Calculated properties

A15 trichromium silicide, +6.75% [110]/[001] shear strain
functional: DFT (LDA)
mean density of states in a window of roughly ±0.2 eV centred on E_F: 0.683 states/eV per atom

PtNi3Ge2Si2 in Pm
functional: DFT (PBEsol)
unit-cell edge length a: 5.320 angstrom
lattice constant b: 3.456 angstrom
c-axis length: 5.774 angstrom
ρ_calc: 8.957 g/cm³
average nearest-neighbour interatomic distance: 2.327 angstrom
conventional unit-cell parameter β: 90.39 °

ordered Hf0.5Ti0.5S2 in No. 164, uniaxial [0001] strain of -1.2%
functional: PBE+D3(BJ)
remark: without LO-TO splitting
ω_max(Γ): 360 cm⁻¹

Cu4In3AlO8 in P2/m, at 6 GPa
functional: PET-OMat-S (machine-learned potential)
V/N: 12.6 Å³/atom

FeCoPtNi5 in No. 123, uniaxial [110] strain of +2.4%
functional: DFT (PBE)
V/N: 11.8 Å³/atom

Y4Se3 in No. 166
functional: WC
lowest zone-center optical phonon frequency (negative if imaginary): 66.31 cm⁻¹

ordered Sc0.625Al0.375N in No. 187, ordered, space group P-6m2, 75% unlike pairs
functional: PBE0
calculated min. direct gap: 4.000 eV

ScNbP2Cl2 in No. 187
functional: PBE+D3(BJ)
ρ_calc: 3.977 g/cm³
average nearest-neighbour interatomic distance: 2.599 angstrom
unit-cell edge length a: 3.112 angstrom
c-axis length: 13.47 angstrom
average distance from the P site to its 9 nearest neighbors: 2.966 angstrom

α-Si3N4 in P31c, -2.4% uniaxial strain along [11-20], other dimensions held
functional: DFT (PBE)
average nearest-neighbour interatomic distance: 1.727 angstrom
minimum first-shell coordination distance d_min of Si: 1.719 angstrom
longest center-to-vertex distance in the Si coordination polyhedron: 1.753 angstrom

NaZn4As3 in No. 123
functional: DFT (PBEsol)
remark: doubtful: the cell is unstable against strain in DFT
C11: 99.47 GPa
C12: 13.68 GPa
C13: 19.57 GPa
C33: 57.69 GPa
C44: -9.33 GPa

LiAgS in F-43m
functional: DFT (PBEsol)
V/N: 17.1 Å³/atom

MgAl3 in No. 65
functional: DFT (PBEsol)
remark: without LO-TO splitting
ω_max(Γ): 326 cm⁻¹

PtSn3S5Se3 in No. 6
functional: optB88-vdW
ΔE_f: -0.43 eV atom⁻¹

Na2LiAg2F5 in No. 44, 6 GPa
functional: DFT (PBEsol)
V/N: 11.7 Å³/atom

TaWN2 in P3m1, -1.6% biaxial strain in the (0001) plane
functional: DFT (PBE)
unit-cell edge length a: 3.003 angstrom
c-axis length: 12.64 angstrom
ρ_calc: 13.21 g/cm³
average nearest-neighbour interatomic distance: 1.984 angstrom
minimum first-shell coordination distance d_min of W: 1.964 angstrom
longest center-to-vertex distance in the W coordination polyhedron: 2.101 angstrom

AgLi7O4 in No. 10
functional: MACE-MPA-0 (machine-learned potential)
ΔE_f: -1.45 eV atom⁻¹

Ca2NI in R-3m
functional: PBEsol+D3(BJ)
V/N: 21.2 Å³/atom

2H-tungsten disulfide
functional: DFT (LDA)
remark: without LO-TO splitting
ω_max(Γ): 441 cm⁻¹
measured: highest zone-centre phonon 438 cm⁻¹ (at 300 K, by infrared reflectance, on a pressed pellet)

Al5N4As in No. 82
functional: DFT (PBEsol)
V/N: 12.3 Å³/atom

NbTaRuCo5 in No. 25
functional: WC
mean density of states in a window of roughly ±0.2 eV centred on E_F: 0.978 states/eV per atom

InAlPSb in No. 156, -0.8% equibiaxial strain in (10-10)
functional: DFT (r2SCAN)
c-axis length: 7.020 angstrom
ρ_calc: 4.532 g/cm³
average nearest-neighbour interatomic distance: 2.550 angstrom
minimum first-shell coordination distance d_min of Al: 2.504 angstrom
longest center-to-vertex distance in the Al coordination polyhedron: 2.644 angstrom
lattice strain perpendicular to the (10-10) planes: 0.589 %

yttrium sesquicarbide in No. 220
functional: DFT (r2SCAN)
V/N: 14.0 Å³/atom

manganese aluminum in No. 221
functional: DFT (LDA)
remark: doubtful
mean density of states in a window of roughly ±0.2 eV centred on E_F: 1.053 states/eV per atom
avg. Fermi velocity v_F: 2.644 10⁵ m/s
spin polarization near the Fermi level: -81.42 %

WMo2S6, two-dimensional crystal, in-plane strain: +2.4%, biaxial
functional: rev-vdW-DF2
ionization potential: 5.72 eV